Computed values

When tetragonal PtNb2V (space group P42/mmc) is calculated with DFT (r2SCAN), the net magnetization is 0.22 Bohr magnetons per atom.
We ran PBEsol+SOC on cubic OsCeNaH6 (space group F-43m) (under 8 GPa pressure) and found that its net magnetization is 0.11 Bohr magnetons per atom.
When triclinic InAlOs2O8 (space group P-1) is calculated with PBEsol+SOC, the net magnetization is 0.06 Bohr magnetons per atom.
When tetragonal Pt2PdV (space group P4/mmm) is calculated with DFT (r2SCAN), the net magnetization is 0.33 Bohr magnetons per atom.
We ran PBEsol+SOC on rhombohedral PtNi (space group R-3m) (+2.25% isotropic strain within the (10-10) plane) and found that its net magnetization is 0.47 Bohr magnetons per atom. As measured, unstrained PtNi (disordered, Fm-3m) has a saturation moment per atom of 0.25 μB (disordered, vibrating sample magnetometer).
We ran HISS on tetragonal NiCo3Mn4 (space group P4/mmm) and found that its net magnetization is 2.91 Bohr magnetons per atom.
We ran DFT-LDA on monoclinic Nb2CrTaV2C6 (space group C2) (remark: not the ground state) and found that its net magnetization is 0.00 Bohr magnetons per atom.
When orthorhombic Ir2RuVO8 (space group Immm) is calculated with TM, the net magnetization is 0.08 Bohr magnetons per atom.
We ran DFT-LDA on tetragonal MnY2Zn3 (space group P4/mmm) and found that its net magnetization is 0.53 Bohr magnetons per atom.
We ran r2SCAN+D3(BJ) on 1T-VS2 and found that its net magnetization is 0.33 Bohr magnetons per atom.
When orthorhombic SnFe3 (space group Immm) is calculated with DFT-LDA, the net magnetization is 1.41 Bohr magnetons per atom. As measured, SnFe3 (P63/mmc) has a net moment of 1.7 μB/atom (at 2 K, by SQUID magnetometry, on a single crystal).
We ran DFT (PBEsol) on rhombohedral BiEr2Te (space group R-3m) and found that its net magnetization is 1.25 Bohr magnetons per atom.
When rhombohedral V2NbS6 (space group R-3) is calculated with r2SCAN+rVV10, the net magnetization is 0.33 Bohr magnetons per atom.
We ran DFT-LDA on trigonal HfCrAs2 (space group P-3m1) (under biaxial strain of +2% in the (0001) plane, other dimensions fixed) and found that its net magnetization is 0.00 Bohr magnetons per atom.
We ran HSEsol on monoclinic MnBaSO (space group P21/m) (using the BaCoSO cell parameters) and found that its net magnetization is 0.00 Bohr magnetons per atom.
When CsCl-type CoSi is calculated with LAK, the net magnetization is 0.48 Bohr magnetons per atom.
We ran TPSS on hexagonal SnTi (space group P6/mmm) and found that its net magnetization is 0.24 Bohr magnetons per atom.
When 1T-MnSe2 is calculated with DFT (r2SCAN), the net magnetization is 1.01 Bohr magnetons per atom. In experiments on MnSe2 (P-3m1), the saturation moment per atom is 1.3 μB (monolayer, film, approximate, MBE-grown on GaSe-seeded GaAs).
When orthorhombic Pt5Mn (space group Cmmm) (-1% isotropic strain within the (010) plane) is calculated with DFT (r2SCAN), the net magnetization is 0.88 Bohr magnetons per atom.
When 1T-VSe2 (-0.8% isotropic strain within the (0001) plane) is calculated with MN15-L, the net magnetization is 0.36 Bohr magnetons per atom.
We ran optB88-vdW on cubic Ni7Ge (space group Fm-3m) and found that its net magnetization is 0.30 Bohr magnetons per atom.
When rhombohedral Cr2Ge2STe3 (space group R3m) is calculated with DFT-LDA, the net magnetization is 1.00 Bohr magnetons per atom.
When tetragonal FeMnSi4 (space group P4/mmm) is calculated with DFT (PBEsol), the net magnetization is 0.05 Bohr magnetons per atom.
We ran r2SCAN+SOC on MnAl3 (space group Pm-3m) (at 12 GPa) and found that its net magnetization is 0.54 Bohr magnetons per atom.